AgGeSiAs₃ in P1 / SG4 / calculated band gap 0.00 eV
Mg3ZnGe4As8 in P1 / rev-vdW-DF2 / hole mass (harmonic mean over directions) 0.126 m_e
hexagonal ZnSe / PET-MAD-S 1.6 (machine-learned potential) / volume 22.8 Å³/atom; vs measured: volume = 22.39 Å³/atom (diffraction)
CuO (copper oxide) in I4₁/a, on the lattice of AgO / HSE06 / calculated smallest direct gap 0.709 eV
intermetallic CaIrCu in Imma / HSE06 / density of states within about 0.2 eV of the Fermi level 0.592 states/eV per atom
intermetallic TaMn₂ in I4/mmm / PBEsol (remark: without LO-TO splitting) / top optical phonon 303 cm-1
Pb3MgS3Se in R3m / HSE06 / volume 24.9 Å³/atom
NaInS2 in I-42d / PET-OMAD-S (machine-learned potential) / volume 26.3 Å³/atom; vs measured: NaInS2 (R-3m): volume = 20.76 Å³/atom (diffraction)